Relaxed structures from a DFT study of interstitial Mo in InN (P63mc)

They can include metastable forms and reference structures, such as a clean host or a free molecule. Learned potentials proposed many of the starting structures, and made any amorphous part.

A periodic cell (In36MoN36, charge +2), relaxed in DD-RSH-CAM with forces of up to 0.18 eV/Å left:
73
Lattice="10.6423 0 0 5.3212 9.2165 0 0 0 11.4437" pbc="T T T"
In 3.569 2.043 0.05
Mo 0.898 0.503 1.428
N 10.585 2.022 1.976
N 7.059 8.128 1.974
N 7.166 2.059 2.131
N 5.381 5.149 2.13
N 8.89 5.114 2.141
N 14.207 8.185 2.148
N 3.802 2.177 2.196
N 12.435 5.086 2.16
N 10.639 8.2 2.158
In 7.116 4.09 2.834
In 10.651 4.11 2.837
In 8.902 7.142 2.834
In 12.402 7.141 2.829
In 5.462 1.016 2.873
In 8.807 0.983 2.898
In 3.626 4.194 2.874
In 5.273 7.108 2.895
In 2.329 1.324 3.373
N 5.33 1.027 5.036
N 8.903 1.025 5.035
N 3.57 4.079 5.036
N 7.109 4.086 4.985
N 10.668 4.06 4.994
N 5.355 7.17 5.032
N 8.866 7.184 4.989
N 12.421 7.154 4.981
N 1.865 1.059 5.35
In 8.877 5.109 5.645
In 7.111 2.058 5.706
In 5.353 5.103 5.706
In 12.441 5.117 5.69
In 10.667 8.191 5.69
In 14.184 8.171 5.674
In 10.633 2.062 5.789
In 7.117 8.15 5.787
In 3.698 2.119 5.937
N 8.852 5.092 7.802
N 14.164 8.158 7.817
N 7.051 2.042 7.855
N 5.312 5.056 7.855
N 12.439 5.114 7.852
N 10.664 8.186 7.851
N 10.619 2.039 7.987
N 7.091 8.146 7.983
N 3.545 2.027 8.062
In 1.753 0.991 8.537
In 8.787 0.967 8.475
In 10.645 4.156 8.482
In 5.25 7.097 8.476
In 8.936 7.114 8.484
In 5.34 0.981 8.622
In 3.537 4.106 8.624
In 7.097 4.078 8.551
In 12.415 7.149 8.563
N 8.748 0.973 10.627
N 5.233 7.065 10.628
N 7.099 4.081 10.725
N 10.649 4.197 10.654
N 8.974 7.098 10.656
N 12.431 7.159 10.737
N 5.286 0.997 10.776
N 3.521 4.052 10.778
In 10.394 2.193 11.032
In 7.112 7.877 11.041
N 1.672 0.948 11.067
In 7.054 2.037 11.414
In 5.306 5.064 11.414
In 8.863 5.099 11.424
In 12.432 5.128 11.438
In 10.672 8.177 11.437
In 14.202 8.182 11.405
